Calculations on ordered Hg0.25Cd0.75S0.75Se0.25 in P3m1 with PBEsol yield a volume of 25.7 Å³/atom.
Calculations on Sr5VCr4O14 (strontium vanadium chromium oxide) in P-3m1 with PBE+U yield a magnetic moment of 0.04 μB/atom.
With PBEsol, we obtain for Zr2Si4C5Ge in P3m1 (remark: doubtful: it includes the strain energy of another functional's geometry) a formation energy of -0.05 eV/atom.
With LDA, we obtain for Mn2FeNi3 intermetallic in Cmmm a density of states within about 0.2 eV of the Fermi level of 1.389 states/eV per atom, a spin polarisation near the Fermi level of -10.44 % and a largest spin moment on one atom of 2.130 μB.
With PBE, we obtain for In4SbAs2P in P-42m (-2% biaxial strain in the (110) plane) (remark: doubtful: so small a gap may close between the k-points) a calculated band gap of 0.02 eV.
Calculations on Sr2ZrTiO6 in I4/m (-1.5% biaxial strain in the (110) plane) with PBE (remark: doubtful: the result may have an error that comes from the set-up or the analysis) yield an electron effective mass of 0.76 m_e.
Calculations on ordered Hf0.5Ti0.5O2 in C2/m (ε_[010] = +3%, uniaxial) with SevenNet-0 (machine-learned potential) yield a volume of 13.1 Å³/atom.
With PBEsol, we obtain for cubic PbHfO3 in Pm-3m a volume of 14.0 Å³/atom. Experiment gives PbHfO3 (Pbam) a volume of 14.12 Å³/atom (diffraction).